{"compound": "bcc Nb", "method": "GGA-PBE", "volume per atom [A^3/atom]": 18.0, "expt.": "volume 18.56 Å³/atom (diffraction)"}
{"compound": "Zr2N2O", "space_group": "I4/mmm, no. 139", "method": "r²SCAN", "volume per atom [A^3/atom]": 17.8}
{"compound": "LiVSe2", "space_group": "R-3m, no. 166", "system": "under an applied pressure of 6 GPa", "method": "GGA-PBEsol", "volume per atom [A^3/atom]": 16.4}
{"compound": "Ba3SnTi2O9", "space_group": "P4/mmm", "method": "PBE+U", "conduction-band effective mass [m₀]": 0.39}
{"compound": "IrNiGe2", "space_group": "Pmn21", "system": "+0.5% biaxial strain in the (001) plane", "method": "GGA-PBE", "E_strain [meV/atom]": 0.547, "half-trace of the in-plane stress tensor (compression negative) [GPa]": 1.101}
{"compound": "diamond-cubic Ge", "method": "GFN1-xTB (tight binding)", "compression modulus [GPa]": 69, "expt.": "bulk modulus 75.8 GPa (diamond cubic)"}
{"compound": "YScGaN3", "space_group": "P3m1, no. 156", "method": "GGA-PBE", "volume per atom [A^3/atom]": 12.0}
{"compound": "ordered PbSe0.5Te0.5", "space_group": "P3m1, no. 156", "method": "PBEsol+U", "volume per atom [A^3/atom]": 38.6}
{"compound": "orthorhombic perovskite NaTaO3", "space_group": "Pnma, no. 62", "system": "uniaxial strain ε = -1% along [001]", "method": "GGA-PBE", "minimum optical phonon frequency ω_min at the Γ point (imaginary modes negative) [cm-1]": 51.44, "ε∞ (isotropic average)": 5.282, "zero-frequency electronic refractive index (directional average)": 2.298}
{"compound": "ordered MoS0.75SeTe0.25", "space_group": "Cm, no. 8", "system": "+1.6% uniaxial deformation along [010], cell otherwise fixed", "method": "GFN1-xTB (tight binding)", "computed band gap [eV]": 0.76}
{"compound": "BaPbZr2O6", "space_group": "Pmm2", "method": "GGA-PBEsol", "formation energy from the elements [eV per atom]": -2.94}
{"compound": "Ga3O4", "space_group": "Fd-3m, no. 227", "system": "uniaxial strain ε = +1.6% along [001]", "method": "LDA", "electronic density of states near the Fermi level (within about 0.4 eV) [states/eV per atom]": 0.207}
{"compound": "Ti6GaBSb", "space_group": "P-6, no. 174", "system": "under an applied pressure of 12 GPa", "method": "r²SCAN", "electronic density of states near the Fermi level (within about 0.2 eV) [states/eV per atom]": 0.547}
{"compound": "ScTaP2", "space_group": "P3m1, no. 156", "method": "PET-MAD-S 1.6 (machine-learned potential)", "compression modulus [GPa]": 129}
{"compound": "NbWSi4", "space_group": "C2/m", "system": "+1.5% uniaxial strain along [010], other dimensions held", "method": "GGA-PBE", "computed band gap [eV]": 0.00}
{"compound": "B20 MnSi", "space_group": "P213", "system": "-1.5% biaxial strain in the (001) plane", "method": "GGA-PBEsol", "net spin moment [Bohr magnetons per atom]": 0.46, "expt.": "unstrained MnSi (P213): saturation moment per atom 0.2 μB (magnetization measurement)"}